When half-Heusler ZrCoSb in F-43m, No. 216 is calculated with r2SCAN meta-GGA, the lattice parameter a is 6.065 Å, the mass density is 8.094 g cm⁻³, the mean nearest-neighbour (NN) spacing is 2.626 Å and the shortest nearest-neighbor distance is 2.626 Å. Experiment gives it a = 6.068 Å (MgAgAs type (half-Heusler)).
We ran DFT-LDA on the (010) facet of Mo2 Ta2 W1 in Fmmm, No. 69 (thickness t = 4.6 Å) and found that its density of states N(E) averaged over approximately EF ± 0.2 eV is 1.186 states/eV per atom.
When PbTiCl6 in R3 is calculated with PET-MAD-S 1.6+D3(BJ) (machine-learned potential) (remark: without LO-TO splitting), the ω_max(Γ) is 330 1/cm.
We ran DFT-LDA on Ca1 Se4 Sr3 in Pm-3m, No. 221 and found that its effective mass of electrons is 0.35 mₑ.
We ran rev-vdW-DF2 on cubic GeSe and found that its max. Γ phonon freq. (computed cell) is 104.2 1/cm.
When the (001) facet of rutile MoO₂ in P4₂/mnm, No. 136 (thickness t = 4.0 Å) is calculated with WC, the vacuum work function is 3.24 eV. Experiment gives MoO2 (monoclinic distorted rutile, P21/c) a work function of 5.15 eV (VLEED).
When the (010) facet of In1 La2 O6 Sc1 in P2₁/c, No. 14 (thickness t = 8.6 Å) is calculated with DFT (PBE), the valence band maximum below the vacuum level is 5.42 eV.
When zincblende BP in F-43m, No. 216 is calculated with r2SCAN+D3(BJ), the cell volume per atom is 11.5 Å³/atom. In experiments on it, the volume is 11.77 Å³/atom (diffraction).
When a silver dopant on a germanium site in Ge1 Hf1 O4 in Cmmm, No. 65 (1/4 substitution) is calculated with DFT (PBE), the largest single-site spin moment (m_max) is 0.304 Bohr magnetons.
We ran r2SCAN meta-GGA on Sb2 Se5 Sn2 in Cm, No. 8 (remark: doubtful: it includes the strain energy of another functional's geometry) and found that its heat of formation is -0.31 eV atom⁻¹. Experiment gives Sb2 Se5 Sn2 (phase not stated) a formation enthalpy of -338.6 kJ/mol, or -0.3899 eV/atom (298 K, EMF).
When Ba1 O6 Sr1 Ti2 in Fm-3m, No. 225 is calculated with HSE06 hybrid DFT, the computed band gap is 3.30 eV. Experimentally, Ba0.5Sr0.5TiO3 (alloy, Pm-3m) has an optical gap of 3.96 eV (film).
When the (0001) surface of Pr in P63/mmc (5.6 Å film) is calculated with DFT (PBEsol), the density of states N(E) averaged over approximately EF ± 0.2 eV is 6.238 states/eV per atom, the spin polarization near the Fermi level is 77.09 % and the largest single-site spin moment (m_max) is 2.036 Bohr magnetons.
When a neutral tungsten antisite on the aluminum site (site 5 of 5) in Al10 Mo1 W1 in P312, No. 149 (36-site supercell, all Δμ = 0 relative to the elemental phases) is calculated with PET-MAD-S 1.6 (machine-learned potential), the energy of formation is 1.15 eV.
We ran r2SCAN meta-GGA on an oxygen dopant on a boron site (site 3 of 3) in hP12-WB₂ (x_O = 12.5%) and found that its density of states N(E) averaged over approximately EF ± 0.4 eV is 0.320 states/eV per atom.
We ran DFT (PBE) on a molybdenum dopant on a tantalum site in C2 Ta1 Zr1 in P4/mmm, No. 123 ((001)-oriented, in-plane biaxial strain of -1.6%, 1 of 8 sites doped) and found that its lattice parameter a is 3.193 Å, its lattice parameter c is 4.591 Å, its mean dopant-site bond length (CN = 6) is 2.302 Å and its volumetric strain based on volume per atom is -0.158 %.
We ran DFT (PBE) on the (11-20) facet of Al3 As1 Sb2 in P3m1, No. 156 (thickness t = 4.2 Å) and found that its conduction band minimum below the vacuum level is 3.50 eV.